First-principles data

crystal  symmetry  method  result  measured
Sc3MgB4F  P3m1  r2SCAN  heat of formation -1.2 eV/atom  -
SrCa2N2  C2/m, No. 12  HSE06  calculated E_g^dir 1.91 eV  -
Ti6Sn2H  I4/mmm, No. 139  r2SCAN  heat of formation -0.4 eV/atom  -
CsSnF3  R3m, No. 160  TASK  calculated E_g,dir^TASK − E_g,fund^TASK 0.00 eV  -
NbBO4  I41/amd, No. 141  r2SCAN+rVV10  V/N 9 A^3/atom  volume = 8.81 Å³/atom (diffraction)
Cs4AuI3  P4/mmm, No. 123  r2SCAN+rVV10  electron effective mass m* 0.67 m0  -
PbNiV2O8  C2/m, No. 12  r2SCAN+U  shear modulus 46 GPa; Young's modulus E 117 GPa  -
CrTi2N3  Immm, No. 71  r2SCAN  V/N 9 A^3/atom  -
InW3Re3S8  R3, No. 146  r2SCAN+rVV10  heat of formation -0.6 eV/atom  -
Bi2WO6  C2/m, No. 12  HSE06  calculated E_g^dir 3.38 eV  -
Na2Ba3Sr3Ca2B6N12  R-3m, No. 166  HSE06  V/N 16 A^3/atom  -
body-centered tetragonal NbO2  I41/a, No. 88  HSE06  calculated E_g^dir 1.64 eV  -
NiTh2S4  P21, No. 4  HSE06  calculated E_g 1.7 eV  -
La3BeAlO7  P63, No. 173  r2SCAN+U  V/N 13 A^3/atom  -
BeGaSiN3  P21, No. 4  r2SCAN  self-trapping energy for holes 0.10 eV; hole polaron level above the VBM 1.07 eV  -
CsScSe2  R3m, No. 160  r2SCAN  crystallographic density D_x 4.75 g/cm3; signed distance to the hull of all other phases (positive above) 12 meV atom⁻¹; atomisation energy per atom 4.27 eV/atom  -